Crystal & Space group & System & Functional & Remark & Result & experimental value \\
\hline
CaRh2 & Fd-3m & - & WC & - & electronic density of states near the Fermi level (within about 0.2 eV) 1.068 states/eV per atom & - \\
InScZnO4 & R3m & +2% biaxial strain in the (0001) plane, other dimensions held & DFT (LDA) & - & ⟨d_NN⟩ 2.035 Å; shortest center-to-vertex distance in the Sc coordination polyhedron 1.985 Å; longest Sc bond length in the first coordination shell 2.120 Å & - \\
CdSnO2 & P4mm & - & DFT-PBE & - & calculated lowest direct bandgap 1.121 eV & - \\
tungsten triselenide & P4/ncc & -1% biaxial strain in the (001) plane & PBE+D3(BJ) & - & lattice parameter a 6.140 Å; lattice constant c 11.79 Å; mass density 6.289 g cm⁻³; ⟨d_NN⟩ 2.349 Å; shortest center-to-vertex distance in the W coordination polyhedron 2.251 Å; longest W bond length in the first coordination shell 2.447 Å & - \\
monoclinic HfO2 & P21/c & - & rev-vdW-DF2 & - & calculated electronic band gap 4.09 eV & band gap = 5.7 eV (monoclinic) \\
InGa2P3 & Imm2 & at 8 GPa & DFT-PBEsol & - & lattice parameter a 3.821 Å; unit-cell edge length b 11.50 Å; lattice constant c 5.445 Å; mass density 4.817 g cm⁻³; ⟨d_NN⟩ 2.316 Å & - \\
Ba2BiTaO6 & P4/mmm & - & DFT-PBE & - & volume per atom 16.2 Å³/atom & - \\
Nb3Ru2Al7 & Fmmm & -0.5% biaxial strain in the (100) plane & DFT-r2SCAN & - & volume per atom 15.3 Å³/atom & - \\
ordered Cd0.25Zn0.75Te & P3m1 & +1.2% biaxial strain in the (0001) plane & DFT-PBEsol & - & softest optical mode frequency at q = 0 (negative if unstable) 27.84 1/cm & - \\
CoAl2 & P-3m1 & - & DFT-PBE & - & formation energy from the elements -0.21 eV atom⁻¹ & - \\
NdMn6Ge6 & P6/mmm & - & DFT-PBE & - & formation energy from the elements -0.27 eV atom⁻¹ & - \\
stannic iodide & P-43m & - & GW (G₀W₀@LDA) & - & calculated electronic band gap 2.23 eV & SnI4 (Pa-3): optical gap = 2.6 eV (film, UV-vis absorption) \\
MoNbN & P3m1 & - & MACE-MPA-0 (machine-learned potential) & - & formation energy from the elements -0.50 eV atom⁻¹ & - \\
ScInGa2O6 & R3 & +1.5% biaxial strain in the (0001) plane, other dimensions held & HSEsol & - & calculated electronic band gap 4.17 eV & - \\
ordered Ta0.25Nb0.75N & Pmm2 & - & PET-MAD-S 1.6 (machine-learned potential) & doubtful: it relaxed to a cell whose proportions differ from the given one's by over 8% & bulk modulus K 277 GPa & - \\
ordered Ba0.5Sr0.5RuO3 & Imm2 & -2.4% biaxial strain in the (001) plane & DFT-PBE & - & lattice parameter a 5.527 Å; unit-cell edge length b 7.805 Å; lattice constant c 5.821 Å; mass density 6.918 g cm⁻³; ⟨d_NN⟩ 2.112 Å; shortest center-to-vertex distance in the Sr coordination polyhedron 2.550 Å & - \\
ordered AlSe0.5S0.5 & P-6m2 & - & PBEsol+D3 & - & harmonic average of the effective mass of holes over crystal directions 0.495 m_e & - \\
VNb2CN2 & P-6m2 & - & MACE-MPA-0 (machine-learned potential) & - & bulk modulus K 286 GPa & - \\
PbSrHfTiO6 & Pmm2 & - & DFT-PBEsol & - & volume per atom 13.2 Å³/atom & - \\
rock salt lutetium monosulfide & - & - & PBE+D3(BJ) & without LO-TO splitting & highest phonon wavenumber at q = 0 (without LO–TO splitting) 286 1/cm & - \\
ordered AlAs0.75Sb0.25 & Amm2 & - & PET-MAD-S 1.6+D3(BJ) (machine-learned potential) & without LO-TO splitting & highest phonon wavenumber at q = 0 (without LO–TO splitting) 376 1/cm & - \\
ordered In0.5Ga2.5AsN4 & P-42m & - & DFT-PBEsol & - & volume per atom 12.8 Å³/atom & - \\
SrAl4 & I4/mmm & - & DFT-PBE & - & volume per atom 22.4 Å³/atom & - \\
GeSc2Se2Te2 & I-4m2 & -0.8% biaxial strain in the (001) plane & DFT (LDA) & - & E_strained − E_unstrained 1.770 meV/atom; average of the two in-plane principal stresses (tension taken as positive) -1.443 GPa & - \\
In3Al4P3As4 & R3m & +0.8% uniaxial strain along [0001] & DFT-r2SCAN & - & calculated electronic band gap 1.31 eV & - \\
Hf2ZrCN2 & P-3m1 & - & DFT-PBEsol & - & electronic density of states near the Fermi level (within about 0.2 eV) 0.275 states/eV per atom & - \\
GdRuSn & Pnma & - & PBE+U & - & net spin moment 2.41 Bohr magnetons per atom & - \\
Pb3Sn2S2Se3 & R-3m & +2% biaxial strain in the (10-10) plane & PET-MAD-S 1.6 (machine-learned potential) & - & volume per atom 28.1 Å³/atom & - \\
MgGeSb2 & Pna21 & +1% biaxial strain in the (001) plane & DFT-PBE & - & effective mass of electrons 0.04 m_e & - \\
RuCo2NiSi8 & Cm & at 8 GPa & DFT-PBEsol & - & electronic density of states near the Fermi level (within about 0.4 eV) 0.331 states/eV per atom & - \\
ordered Mg0.5Cd0.5S0.5Se0.5 & R3m & - & DFT (LDA) & - & effective mass of electrons 0.15 m_e & - \\
IrCo2Al & P4/mmm & - & SCAN & - & electronic density of states near the Fermi level (within about 0.2 eV) 0.773 states/eV per atom; mean magnitude of the group velocity on the Fermi surface 3.323 10⁵ m/s; spin polarisation of the electronic states near the Fermi level -7.73 %; maximum local spin moment 1.316 μB & - \\